NaSnF2I (P21/m) was studied in DFT (r2SCAN), where its heat of formation equals -2.11 eV per atom.

Within DFT (r2SCAN), TaAg2 (Immm) is found to have a D_calc of 12.87 g/cm^3, a mean nearest-neighbour distance of 2.760 angstrom, an a of 2.760 angstrom, a lattice parameter b of 4.378 angstrom, a unit-cell edge length c of 8.473 angstrom and a ⟨d⟩ from the Ag site to its 12 NNs of 2.896 angstrom.

CsSrH3 (Pm-3m) (on the lattice of CsCaH3) was studied in HSE06+D3(BJ), where its theoretical band gap equals 3.58 eV.

Within DFT-PBEsol, tetragonal scheelite lutetium niobate is found to have a lowest ω_opt(Γ) (< 0 if imaginary) of 99.76 cm-1, a mean electronic dielectric constant ε∞ of 5.042, a directionally averaged long-wavelength refractive index of 2.245 and a birefringence (ne − no) of -0.079.

Within DFT-PBEsol, SrAlB2O6 (R-3) (at 8 GPa) is found to have an electronic density of states near the Fermi level (within about 0.2 eV) of 0.892 states/eV per atom.

TaMoIr2Co4 (Cmmm) (+1.5% uniaxial strain along [001]) was studied in DFT-PBEsol, where its electronic density of states near the Fermi level (within about 0.2 eV) equals 0.793 states/eV per atom, its spin polarisation in the vicinity of the Fermi level equals 9.92 %, its largest local magnetic moment (spin contribution) equals 0.272 Bohr magnetons, its total energy per atom referenced to zero strain equals 2.669 meV/atom and its tension-positive uniaxial stress equals 4.678 GPa.

Within hybrid DFT (HSE06), cadmium nitride (R-3c) (remark: doubtful: it includes the strain energy of another functional's geometry) is found to have a heat of formation of 0.60 eV per atom. When Cd3N2 (Sc2O3 type, Ia-3) is measured, the formation enthalpy is 38.6 kcal/mol (298 K).

hexagonal Al4SiC4 (at 4.5 GPa) was studied in r2SCAN-L, where its volume equals 10.9 Å³/atom. Measurements on Al4SiC4 (P63mc) at ambient pressure find a volume of 11.20 Å³/atom (298 K, diffraction).

Within PET-MAD-S 1.6 (machine-learned potential), Sr2ZnH6 (I4/mmm) is found to have a heat of formation of -0.44 eV per atom.

Within DFT (r2SCAN), HfNi6Sb (P4/mmm) is found to have an electronic density of states near the Fermi level (within about 0.2 eV) of 0.460 states/eV per atom.

CdY (Pm-3m) was studied in PET-MAD-S 1.6 (machine-learned potential), where its bulk modulus equals 65 GPa.

Within MACE-MPA-0 (machine-learned potential), Sr2CuN2O8 (C2/m) is found to have a lowest ω_opt(Γ) (< 0 if imaginary) of 70.49 cm-1.

Cd2InVAs4 (I-4) (+1.5% biaxial strain in the (001) plane) was studied in hybrid DFT (HSE06) (remark: doubtful: the k-points may have missed a band edge, or a crossing of bands), where its theoretical band gap equals 0.54 eV.

hcp La (P63/mmc) was studied in hybrid DFT (HSE06), where its Debye temperature derived from elastic moduli equals 135.5 K. As measured, La (β) has a Debye temperature of 140 K (calorimetric, value at 0 K).

C11b Cr2Al (I4/mmm) (at 4 GPa) was studied in DFT (r2SCAN), where its electronic density of states near the Fermi level (within about 0.2 eV) equals 0.775 states/eV per atom and its ⟨vF⟩ equals 3.035 10⁵ m/s.

Within DFT-PBEsol, Y2Mg3Si2 (C2/m) is found to have an electronic density of states near the Fermi level (within about 0.2 eV) of 0.520 states/eV per atom, a Voigt–Reuss–Hill shear modulus of 48.05 GPa, an E_Hill of 115.6 GPa, a Voigt-Reuss-Hill Poisson ratio ν_VRH of 0.203, a vL (polycrystal) of 6.175 km/s and a transverse sound velocity vt of the polycrystalline aggregate of 3.769 km/s.